Computed values

Fe-Co compound FeCo2 (P-3m1, #164) by PBE → volume 11.2 Å³ per atom
Cd5STe4 (R3m), -1.6% uniaxial strain along [11-20] by Stillinger-Weber (force field) → volume 31.8 Å³ per atom
Mg4Ga2O7 (P63/mmc) by PBEsol → volume 11.2 Å³ per atom
Ni-Au-Zn compound Ni5AuZn6 (Pmmm, #47), +3% biaxial strain in the (100) plane by PBE → volume 12.9 Å³ per atom
AgCd2CCl (Imma), Ima2 order by r²SCAN+D3(BJ)-ATM → volume 18.3 Å³ per atom
InGaS2 (indium gallium sulfide) (R3m, #160), -2% biaxial strain in the (0001) plane by LDA → volume 22.1 Å³ per atom
La2PbHfO6 (lanthanum lead hafnium oxide) (R-3, #148) by SevenNet-0 (machine-learned potential) → volume 16.5 Å³ per atom
orthorhombic-II ZrO2 by PBEsol → volume 9.9 Å³ per atom [measured: ZrO2 (P21/c): volume 11.70 Å³/atom (diffraction)]
norsethite MgBaC2O6 (R-3c, #167) by PBE → volume 12.7 Å³ per atom [measured: MgBaC2O6 (R32): volume 12.21 Å³/atom (diffraction)]
NiCoB2 (Pmn21) by PBEsol → volume 7.7 Å³ per atom
Li3In (I4/mmm), at 6 GPa by PBEsol → volume 15.0 Å³ per atom
SnGe (tin germanide) (R-3m, #166) by revTPSS → volume 29.2 Å³ per atom
In4N3P (P3m1, #156) by PET-OMat-S (machine-learned potential) → volume 18.4 Å³ per atom
K2PdCl4 (potassium palladium chloride) (I4/mmm, #139) by PBE → volume 28.1 Å³ per atom [measured: K2PdCl4 (P4/mmm): volume 28.77 Å³/atom (diffraction)]
Fe-Co-Ni compound FeCoNi2 (Pmm2, #25), +1.6% biaxial strain in the (010) plane by MEAM (force field) → volume 11.4 Å³ per atom
Al3In3PAs5 (P3m1, #156), -1.5% biaxial strain in the (0001) plane by LDA → volume 23.9 Å³ per atom